{"compound": "ordered Cs₀.₇₅Rb₀.₂₅H", "space_group": "Pm3̄m", "method": "r2SCAN", "heat of formation [eV/atom]": -0.26}
{"compound": "Ga₃AlInAsSb₄", "space_group": "Cm", "method": "PET-OMat-S (machine-learned potential)", "heat of formation [eV/atom]": -0.17}
{"compound": "Ga₄Ta₃NbO₁₆", "space_group": "I4̄2m", "method": "MACE-MPA-0 (machine-learned potential)", "heat of formation [eV/atom]": -2.53}
{"compound": "Sn2ScBiSb2Te8", "system": "sheet", "method": "PET-OMat-S (machine-learned potential)", "heat of formation [eV/atom]": -0.38}
{"compound": "Mo₃SeS₅", "space_group": "Cm", "method": "LDA", "heat of formation [eV/atom]": -1.04}
{"compound": "In2B3AlAs6", "space_group": "Cm", "method": "LDA", "heat of formation [eV/atom]": 0.08}
{"compound": "K8TiPbO8", "space_group": "P1", "method": "PBEsol", "heat of formation [eV/atom]": -1.73}
{"compound": "Sn₂Ge₂SSe₃", "space_group": "Pm", "system": "2D slab, number of layers: 1", "method": "rev-vdW-DF2", "heat of formation [eV/atom]": -0.32}
{"compound": "K₂TaNbO₆", "space_group": "Fm3̄m", "method": "PBE", "heat of formation [eV/atom]": -2.59}
{"compound": "cuprokalininite (CuCr₂S₄)", "method": "SevenNet-0 (machine-learned potential)", "heat of formation [eV/atom]": -0.67}
{"compound": "FeCo3", "space_group": "Pm-3m", "method": "vdW-DF-cx", "remark": "doubtful: it includes the strain energy of another functional's geometry", "heat of formation [eV/atom]": 0.03}
{"compound": "MgSn3O4", "space_group": "Pmm2", "system": "sheet, 1 layer", "method": "LDA", "heat of formation [eV/atom]": -1.68}
{"compound": "In8AlGaP6As4", "space_group": "P1", "method": "PET-OMAD-S (machine-learned potential)", "heat of formation [eV/atom]": -0.23}
{"compound": "alpha-Si3N4", "space_group": "P31c", "method": "rSCAN", "remark": "doubtful: it includes the strain energy of another functional's geometry", "heat of formation [eV/atom]": -1.34, "measured": "formation enthalpy = -828.7 kJ/mol (powder, 298.15 K, fluorine combustion calorimetry)"}
{"compound": "Fe₂Co₂PdPtNi₂", "space_group": "R3m", "method": "r2SCAN+rVV10", "remark": "doubtful: it includes the strain energy of another functional's geometry", "heat of formation [eV/atom]": 0.04}
{"compound": "α-MoSi₂", "space_group": "I4/mmm", "method": "PBE", "heat of formation [eV/atom]": -0.49, "measured": "formation enthalpy = -131.9 kJ/mol (tetragonal)"}